crystal & space group & theory & average volume per atom [A^3/atom] & measured \\
\hline
CoSbS & Pca21 & r²SCAN+rVV10 & 16.4 & CoSbS (Pmn21): volume 17.15 Å³/atom (diffraction) \\
monoclinic TaOCl$_{2}$ (tantalum oxide dichloride) & No. 12 & r²SCAN+rVV10 & 19.9 & - \\
orthorhombic Si6 Ta1 W2 & No. 21 & r2SCAN & 13.7 & - \\
orthorhombic As3 Ga1 In2 Mg2 Se3 Zn1 & No. 25 & r2SCAN & 25.9 & - \\
cubic Cd1 Te4 Zn3 & No. 215 & HSEsol & 29.4 & - \\
tetragonal Ba2 F2 O2 Pd1 & No. 139 & r2SCAN & 17.3 & volume 17.19 Å³/atom (diffraction) \\
monoclinic Al8 Li4 N16 Nb3 V1 & No. 4 & r2SCAN & 11.1 & - \\
orthorhombic As1 Ge3 Si3 & No. 62 & r2SCAN & 21.9 & - \\
rhombohedral As1 Be1 In1 Te1 & No. 160 & r²SCAN+rVV10 & 25.5 & - \\
cubic Cd2 In3 & No. 220 & r2SCAN & 27.5 & - \\
monoclinic Br6 Sn2 Zn1 & No. 8 & r2SCAN & 36.1 & - \\
Nb3Ga2 & P4/mbm & r²SCAN+rVV10 & 16.6 & volume 16.77 Å³/atom (diffraction) \\
tetragonal Pd3 Sc1 Ti1 & No. 107 & r2SCAN & 16.3 & - \\
Mg2Cd2SeS3 & R3m & r2SCAN & 24.8 & - \\
orthorhombic Ba9 Cd4 Sb8 Te1 & No. 55 & r²SCAN+rVV10 & 37.3 & - \\
rhombohedral Bi1 Pb1 Te2 & No. 166 & r²SCAN+rVV10 & 33.2 & - \\